## 3R-silver gallium oxide
AM05 results
theoretical energy gap: 0.62 eV
measured: optical gap 2.38 eV (optical onset)

## cubic CaSiO3 perovskite (space group Pm-3m), H substituting for O, 1 in 24
hybrid DFT (HSE06) results
length of lattice vector a: 3.583 Å
mean dopant-site bond length (CN = 2): 1.839 Å
relative change in mean atomic volume: 1.329 %

## Hf2TaS3Te3 (space group Cm), sheet, 1 layer
rMS-RPBEl results
remark: doubtful
workfunction: 4.54 eV

## Ti4Mo3, (10-11)-cut slab, thickness ≈ 11 Å, indexed as {433} in the underlying cubic cell, Ta substituted for the outermost Ti
HSEsol results
workfunction: 3.45 eV